hexagonal ordered PbSe0.8Te0.2 (P-6m2)
functional: r2SCAN meta-GGA
remark: doubtful: it includes the strain energy of another functional's geometry
formation energy: -0.50 eV per atom

In3Ga4P6As (Cm)
functional: DFT-LDA
remark: doubtful: it includes the strain energy of another functional's geometry
formation energy: -0.29 eV per atom

B2 TiAu, at 5 GPa
functional: CHGNet 0.3.0 (machine-learned potential)
volume: 16.6 Å³ per atom
observed: TiAu (Pm-3m) at ambient pressure: volume = 17.23 Å³/atom (diffraction)

orthorhombic Pb7In3O2 (Cmmm)
functional: MACE-MPA-0 (machine-learned potential)
formation energy: -0.30 eV per atom

tetragonal Cu4AgAl5 (P4/mmm)
functional: AM05
formation energy: -0.13 eV per atom

orthorhombic La2PtNi (Pmc2_1)
functional: PET-OMat-S (machine-learned potential)
formation energy: -0.74 eV per atom

Rb3NbSeTe3 (R3m)
functional: rSCAN
hole mass (harmonic mean over directions): 0.880 m_e

orthorhombic LiMgIr4Sn4 (Pmm2), +0.75% biaxial strain in the (001) plane
functional: r2SCAN meta-GGA
volume: 18.6 Å³ per atom